Computed values

HSE06 run on CsNpVCl6 [P312] finished: sizes of the largest moments within atomic spheres (Np) = 3.69 μB, sizes of the largest moments within atomic spheres (V) = 2.50 μB
r2SCAN run on SrYGa [#63] finished: states at the Fermi level per eV per atom of its element (Sr 4d) = 0.61, states at the Fermi level per eV per atom of its element (Y 4d) = 0.81, states at the Fermi level per eV per atom of its element (Ga 4s) = 0.008, states at the Fermi level per eV per atom of its element (Ga 4p) = 0.24
r²SCAN+rVV10 run on Na3Ca2USe6 [C2/m] finished: mean Bader basin volume (Na) = 9.6 Å³, mean Bader basin volume (Ca) = 13.7 Å³, mean Bader basin volume (U) = 19.6 Å³, mean Bader basin volume (Se) = 38.4 Å³
HSE06 run on Na3VS4 [#114] finished: theoretical least direct gap = 2.54 eV, theoretical band gap with spin-orbit coupling = 2.46 eV [expt.: optical gap = 2.1 eV (roughly, at an unstated temperature, by diffuse reflectance, on a powder)]
r²SCAN+U run on NiNbO4 [#109] finished: other spins edge below the valence band top = 0.03 eV, other spins edge above the conduction band bottom = 1.59 eV
r2SCAN run on MgCuAs2 [#69] finished: formation energy = -0.22 eV/atom
r2SCAN run on HfNbIr2 [#123] finished: resistivity times mean free path along worst axis = 9.20 ×10⁻¹⁶ Ω m²
r2SCAN run on AuScSnS3 [#62] finished: elastic constant (C44) = 20.8 GPa, elastic constant (C55) = 21.5 GPa, elastic constant (C66) = 36.5 GPa
r²SCAN+rVV10 run on C12H9Cl3INO [#2] finished: mean Bader basin volume (C) = 10.1 Å³, mean Bader basin volume (H) = 5.5 Å³, mean Bader basin volume (O) = 16.3 Å³, mean Bader basin volume (N) = 15.2 Å³, mean Bader basin volume (I) = 47.9 Å³, mean Bader basin volume (Cl) = 29.5 Å³
r2SCAN run on Y12Co6Ni [#204] finished: plasma frequency = 1.57 eV, rms Fermi velocity = 1.70 ×10⁵ m/s, resistivity times mean free path = 38.9 ×10⁻¹⁶ Ω m², spin polarisation of current = -4 %
r²SCAN+rVV10 run on C6H15Cl3N3P3 [#2] finished: hole mass (at 5° from a) = 0.81 m_e, hole mass (at 5° from [01−1]) = 8.8 m_e
r2SCAN run on Sc8Ru2In [#44] (remark: metallic, and in good metals electrons carry most of the heat) finished: bulk over shear modulus = 2.83, longitudinal sound speed = 5.00 km/s, transverse sound speed = 2.45 km/s, mean sound speed = 2.75 km/s, Debye temperature = 295 K, minimum lattice thermal conductivity = 0.72 W/(m K)
r²SCAN+rVV10 run on K4PaPu3S8 [#166] finished: states at the Fermi level = 0.64 per eV per atom
r2SCAN run on Mn2Pt9Zn [#123] finished: sizes of spin moments (with spin-orbit coupling, Mn) = 4.03 μB, net spin moment (with spin-orbit coupling) = 8.54 μB per formula unit
r2SCAN run on CuCrTiS4 [#46] finished: shear modulus = 42.6 GPa, Young's modulus = 112 GPa, Poisson ratio = 0.31, density = 3.96 g/cm³, hydrostatic bulk modulus = 96.7 GPa, universal anisotropy index = 0.12 [expt.: CuCrTiS4 (spinel, Fd-3m): density = 3.93 g/cm³ (X-ray density)]
r²SCAN+U run on SrMnAsO6 [#149] finished: states at the Fermi level per eV per atom of its element (Sr 4d) = 0.015, states at the Fermi level per eV per atom of its element (Mn 3d) = 0.25, states at the Fermi level per eV per atom of its element (As 4s) = 0.00, states at the Fermi level per eV per atom of its element (As 4p) = 0.004, states at the Fermi level per eV per atom of its element (O 2p) = 0.25